Calculated properties

TaWMoS₆, two-dimensional crystal, ε_biax = +1.2% in plane
functional: PET-OMAD-S (machine-learned potential)
lowest optical phonon at the zone centre (negative if imaginary): 89.11 cm⁻¹

sinoite (Si₂N₂O), biaxially strained by +2.4% in the (010) plane
functional: SCAN
calculated smallest direct gap: 5.093 eV

TlMnF3 (Pm-3m), +2.25% uniaxial strain along [001], other dimensions held
functional: DFT (PBE)
remark: doubtful
mean electron effective mass: 0.51 m_e

Na₆SbBi (#187), uniaxial strain ∥ [0001]: +1%
functional: DFT (PBEsol)
remark: doubtful: the gap is so narrow that the bands may be crossed or inverted
calculated smallest direct gap: 0.016 eV

Ge₂SeS (#26)
functional: rev-vdW-DF2
calculated band gap: 0.91 eV
measured: Ge2SeS (alloy, Pnma): band gap 1.28 eV (optical absorption)

H2Mg2SiO5 (Imm2), -1% biaxial strain in the (001) plane
functional: DFT (r2SCAN)
calculated band gap: 5.06 eV

Pb₂Sc₂Te₅ (#8)
functional: DFT (PBEsol)
remark: doubtful
calculated band gap: 0.68 eV

HfWAlC (#187), under an applied pressure of 2 GPa
functional: DFT (PBE)
density of states within about 0.2 eV of the Fermi level: 0.529 states/eV per atom

RuCoMnNi (Pmmm)
functional: WC
density of states within about 0.2 eV of the Fermi level: 1.345 states/eV per atom
mean Fermi velocity: 2.589 10⁵ m/s
spin polarisation near the Fermi level: 37.68 %
largest spin moment on one atom: 2.169 μB

Ba2InNbO6 (Fm-3m)
functional: DFT (PBEsol)
lowest optical phonon at the zone centre (negative if imaginary): -38.71 cm⁻¹
mean electronic relative permittivity: 4.926
long-wavelength refractive index (mean over directions): 2.219
birefringence (extraordinary less ordinary index): 0.000

α-cristobalite SiO₂ (#92)
functional: DFT (PBE)
energy relative to the P6222 structure: -9.89 meV/atom

TiSiO4 (P2), +1% biaxial strain in the (010) plane
functional: DFT (PBE)
calculated band gap: 3.78 eV

CoNi₃Ge₂Si₂ (#99), uniaxial strain ∥ [001]: +0.8%
functional: SCAN
density of states within about 0.2 eV of the Fermi level: 0.192 states/eV per atom

HgFeAl₄Se₈ (#216), biaxially strained by +2.25% in the (001) plane
functional: PET-OMat-S+D3(BJ) (machine-learned potential)
volume: 22.1 Å³/atom

AlGa₄PAs₄ (#8)
functional: GFN1-xTB (tight binding)
remark: without LO-TO splitting
highest zone-center phonon frequency: 336 cm-1

CuPt (#187), using the NiPt cell parameters
functional: DFT-LDA
remark: doubtful
density of states within about 0.2 eV of the Fermi level: 0.415 states/eV per atom

NbW6 (C2/m), +3% biaxial strain in the (001) plane
functional: PET-OMAD-S (machine-learned potential)
volume: 16.5 Å³/atom

In₂SbI, two-dimensional crystal
functional: DFT (PBEsol)
remark: doubtful
ionization energy: 3.93 eV

Zr₂NbN₃ (#139)
functional: DFT (PBE)
volume: 11.7 Å³/atom

YNbO₄ (#4)
functional: DFT (PBE)
calculated band gap: 2.60 eV
measured: YNbO4 (C2/c): band gap 4.4 eV (transmittance)

Pt2AuAg (P2/m), +1.5% biaxial strain in the (001) plane
functional: DFT (PBE)
volume: 16.8 Å³/atom

B₂NP (#187)
functional: DFT-LDA
lowest optical phonon at the zone centre (negative if imaginary): -223.1 cm⁻¹

ScTaO4 (Pmn21)
functional: SevenNet-l3i5 (machine-learned potential)
remark: without LO-TO splitting
highest zone-center phonon frequency: 954 cm-1

AlSb (F-43m), -0.8% biaxial strain in the (001) plane
functional: DFT (PBE)
remark: doubtful: it includes the strain energy of another functional's geometry
energy relative to the unstrained cell: 3.569 meV/atom

AgAl₄ (#187), biaxially strained by +2% in the (112̄0) plane
functional: revPBE
calculated band gap: 0.00 eV

Mn2AsPS6, sheet, +3% biaxial strain in its plane
functional: DFT (PBEsol)
net magnetic moment: 0.40 μB/atom

L10 NiCu (P4/mmm), -1.6% biaxial strain in the (001) plane
functional: DFT (r2SCAN)
lowest optical phonon at the zone centre (negative if imaginary): 191.7 cm⁻¹

lonsdaleite (C) (#194), biaxially strained by +1.6% in the (0001) plane
functional: revPBE+D3(BJ)
volume: 5.8 Å³/atom
measured: unstrained C (P63/mmc): volume 5.56 Å³/atom (diffraction)

VNiSi (#216)
functional: DFT (PBE)
density of states within about 0.2 eV of the Fermi level: 1.302 states/eV per atom
mean Fermi velocity: 1.438 10⁵ m/s
spin polarisation near the Fermi level: 80.12 %
largest spin moment on one atom: 0.713 μB

SnGeSi₂O₈ (#160)
functional: DFT (PBE)
lattice constant a: 5.594 Å
lattice constant c: 27.79 Å
density: 2.484 g/cm³
mean distance to the nearest neighbour: 1.651 Å

NaZn2Ge2 (I4/mmm), -1% uniaxial strain along [001]
functional: MACE-MPA-0 (machine-learned potential)
remark: without LO-TO splitting
highest zone-center phonon frequency: 230 cm-1

Ta₃Al₃C₅ (#194), using the Zr₃Al₃C₅ cell parameters
functional: DFT (r2SCAN)
density of states within about 0.4 eV of the Fermi level: 0.283 states/eV per atom